{"formula": "NiO", "sg": "R-3m", "measured": "NiO (Fm-3m): volume 9.12 Å³/atom (diffraction)", "xc": "DFT-LDA", "mean atomic volume [Å³/atom]": 8.4}
{"formula": "Cd3HgTe4", "sg": "Pm", "xc": "DFT (PBE)", "unit-cell parameter a [angstrom]": 7.680, "b [angstrom]": 4.688, "lattice constant c [angstrom]": 8.096, "ρ [g/cm³]": 5.971, "mean NN distance [angstrom]": 2.867, "lattice parameter β (conventional cell) [degrees]": 90.01}
{"formula": "W2MoGe2Si4", "sg": "Cm", "xc": "r2SCAN+rVV10", "electronic density of states near the Fermi level (within about 0.2 eV) [states/eV per atom]": 0.092}
{"formula": "Cu3TeS3Cl", "sg": "R3m", "case": "-1.6% biaxial strain parallel to (10-10)", "xc": "PW91", "electron band mass [m0]": 0.36}
{"formula": "SnSi3C2Ge2", "sg": "Cmm2", "xc": "DFT (PBE)", "electronic density of states near the Fermi level (within about 0.2 eV) [states/eV per atom]": 0.224}
{"formula": "VTaN2", "sg": "P-3m1", "xc": "MACE-MPA-0 (machine-learned potential)", "second-order elastic constant C44 [GPa]": 95.39, "Poisson's ratio from the Hill-averaged bulk and shear moduli": 0.313, "polycrystalline longitudinal sound velocity [km/s]": 6.289, "shear sound speed (polycrystalline) [km/s]": 3.279, "Θ_D (elastic) [K]": 507.8}
{"formula": "ZrNbCN", "sg": "R3m", "xc": "rev-vdW-DF2", "remark": "doubtful: it includes the strain energy of another functional's geometry", "E_form [eV per atom]": -1.24}
{"formula": "In2GaPSb2", "sg": "I-4m2", "case": "-2% uniaxial strain along [001]", "xc": "PET-OMAD-S (machine-learned potential)", "strain energy [meV atom⁻¹]": 1.650, "axial stress under uniaxial loading (tensile positive) [GPa]": -0.872}
{"formula": "CSi7", "sg": "R3m", "xc": "DFT (PBE)", "electronic density of states near the Fermi level (within about 0.2 eV) [states/eV per atom]": 0.064}
{"formula": "SrPbTi2O6", "sg": "I4mm", "xc": "PW91", "remark": "doubtful: it includes the strain energy of another functional's geometry", "E_form [eV per atom]": -2.76}
{"formula": "Mg10TlCd", "sg": "C2", "xc": "r2SCAN meta-GGA", "E_form [eV per atom]": -0.03}
{"formula": "SnSi3", "sg": "P-4m2", "case": "+2.25% uniaxial strain along [110], other dimensions held", "xc": "DFT-LDA", "theoretical band gap [eV]": 0.15}